At the PET-OMAD-S (machine-learned potential) level, ZrNbB4 in P6/mmm shows a G_Hill of 198.6 GPa, a Young's modulus (Voigt–Reuss–Hill average) of 461.5 GPa, an elastic stiffness constant C11 of 514.1 GPa, an elastic stiffness constant C12 of 58.27 GPa, an elastic stiffness constant C13 of 141.9 GPa and an elastic stiffness constant C33 of 345.9 GPa.

At the PET-MAD-S 1.6 (machine-learned potential) level, Al3P2As in P3m1 ((10-10) biaxial strain, ε = +1.5%) shows a lowest zone-centre optic mode frequency (negative when imaginary) of 80.62 cm^-1.

At the PBEsol level, Ga3AlSb4 in Pmm2 (uniaxial strain ∥ [010]: +1.5%) shows a longest Sb bond length in the first coordination shell of 2.681 Å and a mean transverse normal strain of -0.369 %.

According to HSE06, Ge2STe in Cm (+2.4% uniaxial strain along [100], other dimensions held) has a calculated direct gap Eg,dir of 1.060 eV.

According to r2SCAN, GeSn3O8 in C2/m has a volume of 11 Å³ per atom.

According to PET-OMat-S (machine-learned potential), TiNbVN3 in Imm2 has a volume of 10 Å³ per atom.

According to PBEsol, In2AlSb2As in P3m1 has a bulk modulus of 50 GPa.

At the SevenNet-0 (machine-learned potential) level, Hf2ZrNb2N5 in Immm shows a ΔHf of -1.5 eV atom⁻¹.

At the PBEsol level, MoW2 in I4/mmm shows a volume of 16 Å³ per atom.

At the GW (G₀W₀@PBE) level, hexagonal La2O3 in P-3m1 shows a calculated bandgap energy of 5.7 eV. Measurements on La2O3 (P-3m1) find a band gap of 5.4 eV.

At the MACE-MPA-0 (machine-learned potential) level, TaNb3CO3 in R3m shows a G_Hill of 74.05 GPa, a Young's modulus (Voigt–Reuss–Hill average) of 203.2 GPa, an elastic stiffness constant C11 of 417.0 GPa, an elastic stiffness constant C12 of 222.2 GPa, an elastic stiffness constant C13 of 187.2 GPa and an elastic stiffness constant C33 of 367.6 GPa.

According to HSE06@PBE, In2S3 in Cc has a calculated bandgap energy of 2.5 eV. As measured, In2S3 (β, I41/amd) has a band gap of 2.1 eV (indirect).

At the PBE level, Ge2N2O in Cmc2_1 shows a ΔHf of -0.4 eV atom⁻¹.

According to PBEsol, TmAg2In in Fm-3m has a density ρ of 10.13 g/cm³, a mean NN distance of 2.985 Å, a cell parameter a of 6.893 Å and an average Ag-site bond length (8 nearest neighbors) of 2.985 Å. In experiments on it, a = 6.867 Å (powder).

At the PBE level, Ga2AlN3 in P6_3mc shows a cell parameter a of 3.188 Å, a c lattice constant of 15.53 Å, a density ρ of 5.066 g/cm³ and a mean NN distance of 1.935 Å.

At the PBEsol level, In3Al2BN6 in P31m shows a harmonic mean of the directional hole effective masses of 0.381 m₀.